Simulation summary

Calculations on Cs2LiBiCl6 (P4/mmm, no. 123) with PBEsol yield a formation energy of -1.59 eV atom⁻¹. Calculations on CaFeH3 (Pm-3m, no. 221) with LDA yield a largest on-site spin moment of 0.886 μ_B. With SevenNet-l3i5 (machine-learned potential), we obtain for ordered Ga0.625Al0.375N (Cm, no. 8) (-0.75% uniaxial strain parallel to [001]) a volume per atom of 11.3 Å3/atom. With PET-OMat-S (machine-learned potential), we obtain for Al5InWO12 (P1, no. 1) (+0.5% equibiaxial strain in (001)) an elastic strain energy of 0.367 meV per atom and an avg. in-plane stress (+ = tension) of 1.164 GPa. Calculations on InB2P3 (P-6m2, no. 187) with LDA yield an average DOS within approximately ±0.4 eV of the Fermi level of 0.296 states/eV per atom. With rev-vdW-DF2, we obtain for ordered Ti0.5Zr0.5Te2 (P2/m, no. 10) (-1.2% uniaxial strain parallel to [010]) a theoretical VBM–CBM gap of 0.00 eV. Calculations on RuAl (P2_13, no. 198) with LDA yield a volume per atom of 13.4 Å3/atom. In the lab, RuAl (Pm-3m) shows a volume of 13.39 Å³/atom (diffraction). Calculations on ordered Mg0.5Zn0.5Se0.25Te0.75 (Pmm2, no. 25) with PBE0@PBE yield a theoretical VBM–CBM gap of 2.73 eV. With LDA, we obtain for InSbTe3 (P-1, no. 2) an average DOS within approximately ±0.2 eV of the Fermi level of 0.294 states/eV per atom. With revPBE+D3(BJ), we obtain for Au2ZnO4 (I41/amd) a volume per atom of 14.0 Å3/atom. With PET-OMAD-S (machine-learned potential), we obtain for NbNiSi (F-43m) (at 6 GPa) (remark: without LO-TO splitting) an ω_max(Γ) of 320 1/cm. Calculations on Sc2ZnSiO6 (P21/c) (+1.5% shear strain between [100] and [010]) with PBEsol yield a CBM effective mass of 2.10 m0. Calculations on SiC (P-6m2, no. 187) (starting from the P-6m2 structure) with GFN1-xTB (tight binding) yield a volume per atom of 16.0 Å3/atom. Experiment gives SiC (27-layer polytype, R3m) a volume of 10.34 Å³/atom (diffraction). Calculations on Ti6AlSiC4 (P-6m2, no. 187) with LDA yield an average DOS within approximately ±0.4 eV of the Fermi level of 0.310 states/eV per atom. With PBE+D3(BJ), we obtain for Ta2SiS2 (R-3m) (-0.5% biaxial strain in the (0001) plane) an average DOS within approximately ±0.2 eV of the Fermi level of 0.358 states/eV per atom, an elastic strain energy of 0.603 meV per atom and an avg. in-plane stress (+ = tension) of -0.988 GPa. Calculations on Mn2PtPd (Pmmm) (+1.2% uniaxial strain along [100]) with PBEsol yield a total magnetic moment per atom of 0.00 Bohr magnetons per atom. With GFN1-xTB (tight binding), we obtain for GeSi2N4 (Pm, no. 6) (-3% uniaxial strain parallel to [001]) a CBM effective mass of 0.79 m0. With vdW-DF, we obtain for cubic SrTiO3 (Pm-3m, no. 221) (+2% axial strain along [001] at fixed cross-section) a lowest q = 0 optical phonon frequency ν_opt (minus sign if imaginary) of -237.5 1/cm. With HSE06@PBE, we obtain for HfO2 (C2/m) a theoretical Eg^dir of 7.148 eV. As measured, HfO2 (monoclinic, P21/c) has a smallest direct gap of 5.61 eV (powder, 300 K, diffuse reflectance). With PBE, we obtain for RuMo5N6 (P-3m1) a theoretical VBM–CBM gap of 0.00 eV. Calculations on ordered Zr0.5Ti0.5O2 (P2/c, no. 13) with PBE yield a lattice constant a of 5.520 Å, a lattice constant b of 5.536 Å, a c of 5.834 Å, a theoretical density of 4.277 g/cm^3, an average nearest-neighbor distance ⟨dNN⟩ of 1.964 Å and a lattice angle β of the conventional cell of 117.8 degrees. Experimentally, Zr0.5Ti0.5O2 (orthorhombic, Pbcn) has a density of 5.06 g/cm³. Calculations on AlTaO4 (P-4m2) (at 4.5 GPa) with SevenNet-0 (machine-learned potential) yield a volume per atom of 9.7 Å3/atom. Experiment gives AlTaO4 (C2/m) at ambient pressure a volume of 11.73 Å³/atom (diffraction). With PBEsol, we obtain for MgPtTiO4 (Imma, no. 74) (-1% uniaxial strain parallel to [001]) a volume per atom of 11.8 Å3/atom. With SevenNet-0 (machine-learned potential), we obtain for α-Si3N4 (-3% axial strain along [1-100] at fixed cross-section) an elastic strain energy of 11.96 meV per atom and a uniaxial stress σ (positive in tension) of -12.05 GPa.